Calculated properties

| formula | space group | case | theory | ionization energy [eV] | experimental value |
|---|---|---|---|---|---|
| carobbiite (KF) | - | (001)-oriented surface, 16.0-Å-thick slab | DFT-r2SCAN | 6.37 | KF (Fm-3m): ionisation energy 10.44 eV (photoelectric threshold) |
| As2Se3 | C2/m | atomically thin sheet, 1L nanosheet | PBEsol+D3 | 5.08 | - |
| In3PAs2 (100) surface | I-4m2 | 4.3-Å-thick slab | DFT-PBEsol | 5.14 | - |
| rock-salt SnSe | Fm-3m | (001) surface, 12.1 Å film | DFT-HSE06 | 4.39 | SnSe (orthorhombic (GeS-type, Pnma)): ionisation energy 4.92 eV ((100) face, XPS secondary cut-off) |
| YScInN3 | Imm2 | (010) surface, 4.7 Å film | DFT-PBE | 3.85 | - |
| chalcopyrite SnCdAs2 (110) surface | I-42d | 6.5-Å-thick slab | DFT-HSE06 | 5.33 | - |
| brucite MgH2O2 | P-3m1 | atomically thin sheet, 5-layer | PBEsol+D3 | 4.39 | - |
| ZrHfSe4 | C2/m | atomically thin sheet, 2-layer | r2SCAN+rVV10 | 5.93 | - |